Simulation summary

r2SCAN+U gives monoclinic MnGaPaO5 (C2/c) a magnetization M of 0.0 μB/atom. r2SCAN+rVV10 gives monoclinic La2Cl5 (P21/m) a magnetization M of 0.0 μB/atom. r²SCAN predicts that Ni6GaAs (P4/mmm) has a magnetization M of 0.0 μB/atom. r²SCAN gives trigonal KHgZnF6 (P-31c) a magnetization M of 0.1 μB/atom. r2SCAN+U predicts that monoclinic FeV(PO4)2 (P21/m) has a magnetization M of 0.0 μB/atom. r2SCAN+U predicts that triclinic Sr2Co(SeO3)3 (P-1) has a magnetization M of 0.0 μB/atom. r²SCAN predicts that hexagonal La3BeVS7 (P63) has a magnetization M of 0.2 μB/atom. r²SCAN predicts that tetragonal MgFePd14 (P4/mmm) has a magnetization M of 0.5 μB/atom. r²SCAN gives rhombohedral Fe3Ni2 (R-3m) a magnetization M of 2.0 μB/atom. In experiments on Fe0.6Ni0.4 (alloy, Fm-3m), the saturation moment per atom is 1.8 μB (experimental value quoted from Swartzendruber et al.). r²SCAN gives orthorhombic Sc5In2Te2 (Cmce) a magnetization M of 0.3 μB/atom. r²SCAN gives VPt12Sn3 (P4/mmm) a magnetization M of 0.1 μB/atom. r²SCAN gives trigonal LaGdAu2Ge2 (P3m1) a magnetization M of 0.0 μB/atom. r²SCAN gives Fe2Pd6Au (C2/m) a magnetization M of 0.9 μB/atom. r2SCAN+U predicts that olivine-type CaMnSiO4 has a magnetization M of 0.0 μB/atom. r²SCAN predicts that V4W3Cr2 (C2/m) has a magnetization M of 0.0 μB/atom. r²SCAN predicts that tetragonal LaFeRhP2 (I-4m2) has a magnetization M of 0.0 μB/atom. r²SCAN predicts that La2CrPt3As4 (P-4m2) has a magnetization M of 0.0 μB/atom. r²SCAN predicts that rhombohedral ZrFeCo2 (R-3m) has a magnetization M of 1.1 μB/atom. r²SCAN gives orthorhombic Ti5Rh6Ga (Immm) a magnetization M of 0.0 μB/atom. r2SCAN+U gives monoclinic InVO2 (C2/m) a magnetization M of 0.0 μB/atom. r²SCAN predicts that Na4PdTi3S8 (Pm) has a magnetization M of 0.1 μB/atom. r2SCAN+U+rVV10 predicts that cubic Cs2NaVCl6 (Fm-3m) has a magnetization M of 0.2 μB/atom. r2SCAN+U predicts that K2MoCl4F2 (P-1) has a magnetization M of 0.0 μB/atom. r2SCAN+U predicts that trigonal Sr3CoTa2O9 (P-3m1) has a magnetization M of 0.0 μB/atom.